Computed values

The (110) surface of zinc-blende GaP (F-43m) (3.9 Å film) was studied in PBE, where its average distance from each atom to its closest neighbor equals 2.305 Å, its slab thickness d between the centres of the outermost atoms equals 2.346 Å and its separation of the closest pair of atoms equals 2.305 Å.
GdSc2InO6 (#164) was studied in PBE (remark: doubtful: the cell and its end members may not have kept one structure), where its ΔH_mix relative to GdScO3 (P-3m1) and ScInO3 (P-3m1) equals 13.36 meV/atom.
Within r2SCAN, Hg4Te3S (P-43m) is found to have an E_form of -0.18 eV per atom.
Within PBE+D3(BJ), ordered In0.5Al0.5As0.5Sb0.5 (#160) (remark: doubtful: it includes the strain energy of another functional's geometry) is found to have an E_form of -0.11 eV per atom.
the face-centered cubic nickel (001) surface (slab thickness = 6.9 Å) was studied in LDA (remark: doubtful: it includes the strain energy of another functional's geometry), where its surface formation energy equals 2.93 J m-2. Experiment gives Ni (Fm-3m) a mean surface energy of 1.9 J/m².
Cl substituting for Te in WTiS2Te2 (P-6m2) (12.5% Cl) was studied in PBE+D3(BJ), where its length of lattice vector a equals 3.250 Å, its lattice constant c equals 13.39 Å, its mean dopant-site bond length (CN = 3) equals 2.422 Å and its relative change in volume per atom equals -0.306 %.
Within PBE, the ScHf3 (0001) surface (#194) (slab thickness = 7.6 Å) is found to have an E_vac − EF of 4.13 eV.
Within PBE, Cr-site Ti in cubic Laves phase NbCr2 (1 in every 16 substituted) is found to have an average DOS within approximately ±0.4 eV of the Fermi level of 0.933 states/eV per atom.
Within HSE06, the ordered In0.5Al0.5N (110) surface (#122) (slab thickness = 6.6 Å) is found to have a CBM depth below vacuum of 3.77 eV.
Within PBE, the Pd2BC2 (110) surface (#139) (slab thickness = 4.1 Å) is found to have an average DOS within approximately ±0.2 eV of the Fermi level of 0.501 states/eV per atom.
Within PET-OMat-S (machine-learned potential), the beta-YDS (110) surface (#12) (slab thickness = 10.8 Å) is found to have a surface formation energy of 0.92 J m-2.
Hg-site Cu in ordered Hg0.25Zn0.75S (#115) (biaxially strained by +1.2% in the ordered crystal's own (001) plane, 1 out of 4) was studied in LDA (remark: doubtful: it includes the strain energy of another functional's geometry), where its substitution energy E_sub equals 0.54 eV.
Within PBE, a (001) film of potassium metal (thickness ≈ 8 Å, Pb substituted for the outermost K) (remark: doubtful) is found to have an average DOS within approximately ±0.2 eV of the Fermi level of 1.219 states/eV per atom.
the ordered Sn0.5Ge0.5O2 (100) surface (#31) (slab thickness = 4.6 Å) was studied in PBE, where its surface formation energy equals 1.56 J m-2.
A neutral Te interstitial in CdHg2SeTe2 (#156) (periodic cell with 24 atoms) was studied in PBEsol, where its maximum atomic displacement in the host lattice equals 1.380 Å.
Within PBE, GeSc2TeS3 (#44) (remark: doubtful: it includes the strain energy of another functional's geometry) is found to have a ΔH_mix relative to GeSc2Te4 (I-4m2) and GeSc2S4 (I-4m2) of 94.44 meV/atom.
TiNbO4 (Cmmm) was studied in r2SCAN, where its average DOS within approximately ±0.2 eV of the Fermi level equals 0.552 states/eV per atom.
CuGaS2 (P3m1) was studied in PBEsol, where its average DOS within approximately ±0.2 eV of the Fermi level equals 0.103 states/eV per atom.
The (100) surface of PdPtSi2 (Pmn21) (5.4 Å film) was studied in r2SCAN (remark: doubtful: it includes the strain energy of another functional's geometry), where its surface formation energy equals 1.48 J m-2.
Within PBE+U, the (10-10) surface of wurtzite ZnSe (P63mc) (13.8 Å film) is found to have a CBM depth below vacuum of 3.84 eV. Experimentally, ZnSe (F-43m) has an electron affinity of 4.09 eV (approximate value).
A sheet of BiSbSe2Te (#160) (1 ML) was studied in r2SCAN+D3(BJ), where its E_vac − E_VBM equals 5.80 eV.
Within HSE06, the magnesium germanium nitride (11-20) surface (#156) (slab thickness = 9.6 Å) is found to have a calculated bandgap of 1.97 eV. As measured, MgGeN2 (Pna21) has a band gap of 4.28 eV (film, optical transmittance).
CsRb3H4 (Pm-3m) was studied in PBEsol, where its length of lattice vector a equals 6.013 Å.
Within optB88-vdW, a neutral Ag-site vacancy in AgCu3O2 (#166) (supercell size: 24 atoms, reference: pure elements) (remark: doubtful: it includes the strain energy of another functional's geometry) is found to have a defect formation energy of 0.63 eV.
the Ni2Cu3 (001) surface (#12) (slab thickness = 12.0 Å) was studied in PBEsol (remark: doubtful: it includes the strain energy of another functional's geometry), where its surface formation energy equals 2.64 J m-2.
Within PBEsol, the (001) surface of tetragonal CsO2 (I4/mmm) (17.9 Å film) is found to have a surface formation energy of 0.11 J m-2.
Within PET-MAD-S 1.6 (machine-learned potential), the Ca2WN2 (010) surface (#12) (slab thickness = 10.3 Å) is found to have a surface formation energy of 0.95 J m-2.
the GaAlNAs (11-20) surface (#160) (slab thickness = 7.1 Å) was studied in LDA, where its CBM depth below vacuum equals 4.20 eV.
tetragonal BaFe2As2 (I4/mmm) was studied in PET-OMat-S (machine-learned potential), where its E_form equals -0.53 eV per atom.
ordered LiAl0.5In0.5Te2 (#82) was studied in LDA (remark: doubtful: it includes the strain energy of another functional's geometry), where its E_form equals -0.63 eV per atom.
A sheet of α-lead monoxide (#129) (1 ML) was studied in PBE0@PBE, where its E_vac − E_VBM equals 5.83 eV.
Within PBEsol, the fcc gold (111) surface (slab thickness = 11.8 Å) (remark: doubtful) is found to have an E_vac − EF of 5.24 eV. Measurements on it find a work function of 5.18 eV ((111) face, Kelvin probe force spectroscopy).